Computed values

compound, space group, lab value, method, remark, highest phonon wavenumber at q = 0 (without LO–TO splitting) [cm^-1]
monoclinic Sr4Nb2O9, P2_1/c, -, HSE, without LO-TO splitting, 815
monoclinic ordered In0.5Ga1.5O3, Cm, -, r2SCANh, without LO-TO splitting, 757
monoclinic SmSbO4, P2_1/c, -, r2SCANh, without LO-TO splitting, 788
FeSb3(PO4)6, R3, -, r2SCAN+U, without LO-TO splitting, 1281
orthorhombic CdTi2O5, Cmcm, -, r²SCAN, without LO-TO splitting, 969
langasite-type La3Ga5ZrO14, -, -, r²SCAN, without LO-TO splitting, 752
triclinic Zr15VO32, P1, -, r²SCAN, without LO-TO splitting, 797
tetragonal ordered Ga0.5Al0.5Sb, P-4m2, -, r²SCAN, without LO-TO splitting, 329
Mg4ZnSe5, Cmc21, -, HSEsol, without LO-TO splitting, 343
orthorhombic Ba2CuO3, Immm, -, r2SCAN+rVV10, without LO-TO splitting, 459
orthorhombic RuTe2, -, "RuTe2 (Pa-3): highest zone-centre phonon = 247 cm⁻¹ (single crystal, 80 K, far-infrared reflectance peak)", r2SCANh, without LO-TO splitting, 244
rhombohedral Al2CO, R-3m, -, r²SCAN, without LO-TO splitting, 786
ferroelectric orthorhombic HfO2, -, HfO2 (P21/c): highest zone-centre phonon = 773 cm⁻¹ (Raman scattering), r²SCAN, without LO-TO splitting, 741
zircon-type LuPO4, -, "highest zone-centre phonon = 1067 cm⁻¹ (295 K, micro-Raman)", r²SCAN, without LO-TO splitting, 1070
YSc3O6, Ia-3, -, r2SCANh, without LO-TO splitting, 661
orthorhombic ZnBeO2, Pna2_1, -, HSEsol, without LO-TO splitting, 836
LuMoO4, C2/c, -, r2SCAN+U+rVV10, without LO-TO splitting, 813
tetragonal Ca2ZnN2, I4/mmm, -, r²SCAN, without LO-TO splitting, 690
Sr5Ga6O14, P21/c, -, HSE, without LO-TO splitting, 768
rhombohedral SrCa2(PO4)2, R-3, -, HSE, without LO-TO splitting, 1086
monoclinic KNa2GaS3, P2_1/c, -, r²SCAN, without LO-TO splitting, 390
alpha-Sr3(PO4)2, R-3m, "highest zone-centre phonon = 1071 cm⁻¹ (powder, Raman)", r²SCAN, without LO-TO splitting, 1070
MgHgSe2, Pmn21, -, r2SCANh, without LO-TO splitting, 297
Ba3V2O8, R-3m, -, r2SCANh, without LO-TO splitting, 890